Computed values

Calculations on orthorhombic KI (Cmcm) with DFT (r2SCAN) yield a crystallographic density D_x of 3.276 g cm⁻³, an average nearest-neighbor distance ⟨d_NN⟩ of 3.520 Å, a unit cell dimension a of 4.524 Å, a lattice constant b of 13.45 Å, a unit-cell edge length c of 5.532 Å and an average of the 7 shortest interatomic distances from the K site of 3.666 Å. As measured, KI (Fm-3m) has a density of 3.13 g/cm³ (theoretical density). Calculations on tetragonal Ni6SbSe2 (I4mm) with DFT (PBEsol) yield a crystallographic density D_x of 8.538 g cm⁻³, an average nearest-neighbor distance ⟨d_NN⟩ of 2.390 Å, a unit cell dimension a of 3.665 Å, a unit-cell edge length c of 18.30 Å and an average first-shell bond length around the Se site of 2.423 Å. With DFT (LDA), we obtain for Sb2Al3As5 (R3m) a crystallographic density D_x of 4.553 g cm⁻³, an average nearest-neighbor distance ⟨d_NN⟩ of 2.521 Å, a unit cell dimension a of 3.974 Å, a unit-cell edge length c of 55.92 Å and an average of the 4 shortest interatomic distances from the Sb site of 2.776 Å. Calculations on orthorhombic W3Mo5N8 (Pmm2) (Pmm2 configuration, 56% heteroatomic pairs) with DFT (r2SCAN) yield a crystallographic density D_x of 11.84 g cm⁻³, an average nearest-neighbor distance ⟨d_NN⟩ of 2.153 Å, a unit cell dimension a of 2.838 Å, a lattice constant b of 11.47 Å and a unit-cell edge length c of 4.929 Å. Calculations on L12 AgAu3 (Pm-3m) (+1% biaxial strain in the (001) plane) with DFT (PBEsol) yield a crystallographic density D_x of 17.13 g cm⁻³, an average nearest-neighbor distance ⟨d_NN⟩ of 2.871 Å, a minimum first-shell distance around Au of 2.871 Å, a longest Au bond length in the first coordination shell of 2.907 Å and a perpendicular strain ε_⊥ along the (001) normal of -1.480 %. Calculations on rock-salt PbTe (under uniaxial strain of +2.4% in the [001] direction) with DFT (PBEsol) yield a crystallographic density D_x of 8.163 g cm⁻³, an average nearest-neighbor distance ⟨d_NN⟩ of 3.215 Å, a minimum first-shell distance around Pb of 3.215 Å, a longest Pb bond length in the first coordination shell of 3.295 Å and an average lateral strain of -0.075 %. Experiment gives unstrained PbTe (Fm-3m) a density of 8.16 g/cm³ (300 K). With DFT (r2SCAN), we obtain for orthorhombic In2AlSb3 (C2221) a crystallographic density D_x of 5.198 g cm⁻³, an average nearest-neighbor distance ⟨d_NN⟩ of 2.733 Å, a unit cell dimension a of 6.427 Å, a lattice constant b of 19.25 Å, a unit-cell edge length c of 6.422 Å and an average of the 4 shortest interatomic distances from the In site of 2.832 Å. Calculations on cubic Zr3N4 (I-43d) with DFT (PBEsol) (remark: doubtful) yield a crystallographic density D_x of 5.065 g cm⁻³. When Zr3N4 (phase not stated) is measured, the density is 5.9 g/cm³. Calculations on monoclinic MoVTi2Se8 (P2/m) with rev-vdW-DF2 yield a crystallographic density D_x of 5.880 g cm⁻³, an average nearest-neighbor distance ⟨d_NN⟩ of 2.529 Å, a unit cell dimension a of 5.909 Å, a lattice constant b of 3.415 Å, a unit-cell edge length c of 12.24 Å and a β angle of the conventional unit cell of 90.07 degrees. Calculations on tetragonal NiIn4 (I4/mmm) with DFT (r2SCAN) yield a crystallographic density D_x of 7.957 g cm⁻³, an average nearest-neighbor distance ⟨d_NN⟩ of 2.884 Å, a unit cell dimension a of 3.134 Å, a unit-cell edge length c of 22.01 Å and an average of the 12 shortest interatomic distances from the Ni site of 2.856 Å. With DFT (PBEsol), we obtain for Ba2CuO2Br (R-3m) a crystallographic density D_x of 4.829 g cm⁻³, an average nearest-neighbor distance ⟨d_NN⟩ of 2.324 Å, a unit cell dimension a of 4.296 Å, a unit-cell edge length c of 29.05 Å and an average of the 3 shortest interatomic distances from the Ba site of 2.574 Å. Experiment gives it a = 4.281, c = 29.417 Å. With DFT (PBE), we obtain for trigonal In2GaP3 (P3m1) a crystallographic density D_x of 4.412 g cm⁻³, an average nearest-neighbor distance ⟨d_NN⟩ of 2.480 Å, a unit cell dimension a of 4.110 Å, a unit-cell edge length c of 10.09 Å and an average of the 4 shortest interatomic distances from the P site of 2.520 Å. With DFT (PBE), we obtain for trigonal In2GaSb3 (P3m1) a crystallographic density D_x of 5.353 g cm⁻³, an average nearest-neighbor distance ⟨d_NN⟩ of 2.782 Å, a unit cell dimension a of 4.596 Å, a unit-cell edge length c of 11.27 Å and an average of the 4 shortest interatomic distances from the Sb site of 2.817 Å. Calculations on monoclinic Ag3Co3Sn2 (Pm) with DFT (PBEsol) yield a crystallographic density D_x of 10.09 g cm⁻³, an average nearest-neighbor distance ⟨d_NN⟩ of 2.649 Å, a unit cell dimension a of 5.067 Å, a lattice constant b of 4.398 Å, a unit-cell edge length c of 5.453 Å and a β angle of the conventional unit cell of 92.37 degrees. Calculations on Nb3O7F (Cmmm) with DFT (PBE) yield a crystallographic density D_x of 5.026 g cm⁻³, an average nearest-neighbor distance ⟨d_NN⟩ of 1.979 Å, a unit cell dimension a of 6.505 Å, a lattice constant b of 10.78 Å, a unit-cell edge length c of 3.862 Å and an average first-shell bond length around the Nb site of 2.030 Å. Experimentally, it has a density of 4.37 g/cm³ (orthorhombic, calculated from X-ray cell) and a = 20.693, b = 3.839, c = 3.938 Å (powder X-ray diffraction, on the paper's own axes). Calculations on tetragonal La2FeAlO6 (P4/mmm) with DFT (PBEsol) yield a crystallographic density D_x of 6.981 g cm⁻³, an average nearest-neighbor distance ⟨d_NN⟩ of 2.041 Å, a unit cell dimension a of 3.777 Å, a unit-cell edge length c of 7.614 Å and an average of the 6 shortest interatomic distances from the Fe site of 1.903 Å. Calculations on trigonal HfSi5C6 (P3m1) with DFT (PBE) yield a crystallographic density D_x of 4.762 g cm⁻³, an average nearest-neighbor distance ⟨d_NN⟩ of 1.920 Å, a unit cell dimension a of 3.158 Å, a unit-cell edge length c of 15.78 Å and an average of the 4 shortest interatomic distances from the Hf site of 2.113 Å. Calculations on Sr3Sn2O7 (I4/mmm) with DFT (PBEsol) yield a crystallographic density D_x of 5.961 g cm⁻³, an average nearest-neighbor distance ⟨d_NN⟩ of 2.165 Å, a unit cell dimension a of 4.069 Å, a unit-cell edge length c of 20.60 Å and an average of the 6 shortest interatomic distances from the Sn site of 2.039 Å. Calculations on orthorhombic YNbPt2 (Amm2) with DFT (PBEsol) yield a crystallographic density D_x of 12.63 g cm⁻³, an average nearest-neighbor distance ⟨d_NN⟩ of 2.757 Å, a unit cell dimension a of 4.321 Å, a lattice constant b of 3.374 Å, a unit-cell edge length c of 10.31 Å and an average of the 7 shortest interatomic distances from the Nb site of 2.819 Å. With DFT (PBE), we obtain for cubic Ba2PbTiO6 (Fm-3m) a crystallographic density D_x of 7.144 g cm⁻³, an average nearest-neighbor distance ⟨d_NN⟩ of 2.198 Å, a unit cell dimension a of 8.348 Å and an average of the 6 shortest interatomic distances from the Pb site of 2.190 Å. Calculations on Na2TaNbO6 (Pm) with DFT (PBEsol) yield a crystallographic density D_x of 5.599 g cm⁻³, an average nearest-neighbor distance ⟨d_NN⟩ of 2.045 Å, a unit cell dimension a of 3.956 Å, a lattice constant b of 7.861 Å, a unit-cell edge length c of 3.965 Å and a β angle of the conventional unit cell of 90.29 degrees. With DFT (PBEsol), we obtain for MnTa2W2Cr (C2/m) a crystallographic density D_x of 15.38 g cm⁻³, an average nearest-neighbor distance ⟨d_NN⟩ of 2.631 Å, a unit cell dimension a of 8.590 Å, a lattice constant b of 5.146 Å, a unit-cell edge length c of 5.011 Å and a β angle of the conventional unit cell of 125.3 degrees. Calculations on tetragonal SrPCl (I4mm) with DFT (PBEsol) yield a crystallographic density D_x of 2.998 g cm⁻³, an average nearest-neighbor distance ⟨d_NN⟩ of 2.502 Å, a unit cell dimension a of 4.185 Å, a unit-cell edge length c of 9.741 Å and an average of the 5 shortest interatomic distances from the Sr site of 3.047 Å. Calculations on cubic HfNb3N4 (Pm-3m) with DFT (PBEsol) yield a crystallographic density D_x of 9.959 g cm⁻³, an average nearest-neighbor distance ⟨d_NN⟩ of 2.203 Å, a unit cell dimension a of 4.407 Å and an average of the 6 shortest interatomic distances from the Nb site of 2.203 Å.